Simulation summary

PBE predicts that TiTaO4 in P-4m2 (on the lattice of ScTaO4) has a total magnetic moment per atom of 0.2 μB per atom.

As measured, BaZrO3 (Pm-3m) has a highest zone-centre phonon of 516 cm⁻¹ (cubic perovskite, single crystal, infrared reflectivity with Kramers-Kronig analysis). PBEsol gives cubic perovskite barium zirconate (remark: without LO-TO splitting) an ω_max(Γ) of 500 cm⁻¹.

PBEsol predicts that rhombohedral MnO3Sb in #160 (-3% (0001) biaxial strain, out-of-plane dimension fixed) (remark: doubtful) has a near-Fermi-level density of states (DOS, window half-width ≈ 0.2 eV) of 0.185 states/eV per atom and a spin polarization around the Fermi energy of 39.61 %.

PET-OMAD-S (machine-learned potential) gives tetragonal HfS4Zr in #115 (remark: without LO-TO splitting) an ω_max(Γ) of 373 cm⁻¹.